r²SCAN+SOC gives a neutral native Cu interstitial in Hf2Cu2Ga (#127) (30 atoms per supercell) a density of states within about 0.4 eV of the Fermi level of 0.533 states/eV per atom.
GGA-PBEsol predicts that a Cu-for-Ru substitution in Ta2CrRu (#225) (on 1 of 8 sublattice sites) has a density of states within about 0.4 eV of the Fermi level of 0.450 states/eV per atom.
r²SCAN gives a neutral Si vacancy in TaNb4Cu4Si4 (I4/m) (26-atom cell) a density of states within about 0.4 eV of the Fermi level of 0.417 states/eV per atom.
BEEF-vdW predicts that Zr2Nb2BiSb (#63) has a density of states within about 0.4 eV of the Fermi level of 0.574 states/eV per atom.
HSE predicts that TiFeSi (#189) has a density of states within about 0.4 eV of the Fermi level of 0.382 states/eV per atom, a spin polarisation near the Fermi level of -32.23 % and a largest spin moment on one atom of 2.563 μB.
N12 predicts that neutral C in an interstitial position in Mg3Y3IrCuZn (#143) (27 atoms per supercell) has a density of states within about 0.4 eV of the Fermi level of 0.708 states/eV per atom.
HISS predicts that a neutral Ag vacancy (next to 7 Ag and 5 Al) in Ag4Al3 (Immm) (35-atom cell) has a density of states within about 0.4 eV of the Fermi level of 0.235 states/eV per atom.
r²SCAN predicts that a neutral H vacancy in LiPdH (P4/mmm) (48-atom cell) has a density of states within about 0.4 eV of the Fermi level of 0.131 states/eV per atom.
r²SCAN gives a neutral vacant O site (site 1 of 2) in SrCo4O8 (#166) (26 atoms per supercell) a density of states within about 0.4 eV of the Fermi level of 0.545 states/eV per atom, a spin polarisation near the Fermi level of -51.20 %, a net spin moment of the cell of 3.974 μB and a largest spin moment on one atom of 0.495 μB.
rVV10 gives W2TiMoTe8 (#156) a density of states within about 0.4 eV of the Fermi level of 0.314 states/eV per atom.
HSE gives a neutral Au vacancy (next to 4 Ag and 8 Au) in Au2Ag (I41/amd) (24-atom cell) a density of states within about 0.4 eV of the Fermi level of 0.261 states/eV per atom.
r²SCAN predicts that a Cd-for-Zn substitution (6-fold site) in ScZn2 (#194) (on 1 of 24 sublattice sites) has a density of states within about 0.4 eV of the Fermi level of 0.753 states/eV per atom.
LDA gives CoPd (P-6m2) a density of states within about 0.4 eV of the Fermi level of 1.155 states/eV per atom, a spin polarisation near the Fermi level of -55.43 % and a largest spin moment on one atom of 1.944 μB. Measurements on CoPd (phase not stated) find an ordered moment of 2 μB (for Co, neutron diffraction).
HSE03 gives a W-for-Hf substitution in HfCoSi (#62) (on 1 of 8 sublattice sites) a density of states within about 0.4 eV of the Fermi level of 0.430 states/eV per atom.
HSE gives neutral F in an interstitial position in Ga3Al3N5As (#156) (48 atoms per supercell) a density of states within about 0.4 eV of the Fermi level of 0.049 states/eV per atom.
rMS-RPBEl gives Pb substituting for Al (next to 6 Al and 6 Mn) in MnAl2 (Cmcm) (1 in 24) (remark: not the ground state) a density of states within about 0.4 eV of the Fermi level of 0.467 states/eV per atom, a spin polarisation near the Fermi level of -30.61 %, a net spin moment of the cell of 25.34 μB and a largest spin moment on one atom of 2.476 μB.
rev-vdW-DF2 predicts that a Bi-for-Sn substitution in Hf4NiSn (#124) (on 1 of 4 sublattice sites) has a density of states within about 0.4 eV of the Fermi level of 1.046 states/eV per atom.
SOGGA11 predicts that SrAu2AlSn (#129) (remark: doubtful) has a density of states within about 0.4 eV of the Fermi level of 0.411 states/eV per atom.
TM predicts that CoRhPtAl4 (C2/m) has a density of states within about 0.4 eV of the Fermi level of 0.357 states/eV per atom.
HSE gives a neutral vacant Hf site in HfZrTaSi6 (#3) (36 atoms per supercell) a density of states within about 0.4 eV of the Fermi level of 0.261 states/eV per atom.
GGA-PBEsol gives MnTe (#216) a density of states within about 0.4 eV of the Fermi level of 0.688 states/eV per atom, a spin polarisation near the Fermi level of -60.95 %, a shear modulus (Hill average) of 9.92 GPa, a Young's modulus (Hill average) of 27.22 GPa, a largest spin moment on one atom of 4.382 μB and a Poisson's ratio (Hill average) of 0.373. In experiments on MnTe (F-43m), the Young's modulus is 34 GPa (film, nanoindentation on the). In experiments on MnTe (hexagonal NiAs type, P63/mmc), the ordered moment is 4.8 μB (for Mn, neutron diffraction).
HSE predicts that a neutral native C interstitial in ScTi2InC (#123) (30 atoms per supercell) has a density of states within about 0.4 eV of the Fermi level of 0.421 states/eV per atom.
MS-PBEl gives an Ag-for-Pt substitution in Ru2PtCuAl2 (#123) (on 1 of 4 sublattice sites) a density of states within about 0.4 eV of the Fermi level of 0.796 states/eV per atom.
optPBE-vdW predicts that a neutral vacant Cu site (site 4 of 4) in AuCu7Sn8 (#164) (48 atoms per supercell) has a density of states within about 0.4 eV of the Fermi level of 0.357 states/eV per atom.
SOGGA predicts that a S-for-F substitution in MgVF6 (#148) (on 1 of 24 sublattice sites) (remark: doubtful: the cells may differ in a second way, such as a distortion that only some of them made, so their differences needn't come from the stated change) has a density of states within about 0.4 eV of the Fermi level of 0.411 states/eV per atom.
GGA-PBEsol gives a neutral Hf-on-Sc antisite in ScHf2ZrN4 (P2/m) (32-atom cell) a density of states within about 0.4 eV of the Fermi level of 0.288 states/eV per atom.
r²SCAN gives Ta2HfVC3 (#1) a density of states within about 0.4 eV of the Fermi level of 0.394 states/eV per atom and an energy of mixing from Ta2V2C3 and Ta2Hf2C3 in the C2/m structure of 46.08 meV/atom.
HSE predicts that Pt substituting for Ge in hexagonal Mn3Ge (P63/mmc) (1 in 6) has a density of states within about 0.4 eV of the Fermi level of 0.436 states/eV per atom, a spin polarisation near the Fermi level of -42.15 %, a net spin moment of the cell of 71.5 μB and a largest spin moment on one atom of 4.087 μB.
HSE12s predicts that a Ni-for-Cu substitution (site 1 of 2) in Pt3Cu4 (#146) (on 1 of 16 sublattice sites) has a density of states within about 0.4 eV of the Fermi level of 0.431 states/eV per atom.
r²SCAN predicts that a Mo-for-Sb substitution in Sc2SbSe (#62) (on 1 of 8 sublattice sites) has a density of states within about 0.4 eV of the Fermi level of 0.459 states/eV per atom.
mBEEF predicts that N substituting for C (site 1 of 2) in W4C3Si (P63/mmc) (16.7% N) has a density of states within about 0.4 eV of the Fermi level of 0.544 states/eV per atom.
HSE gives a neutral vacant Ge site (site 1 of 2) in Pt2GeSi (#26) (32 atoms per supercell) a density of states within about 0.4 eV of the Fermi level of 0.206 states/eV per atom.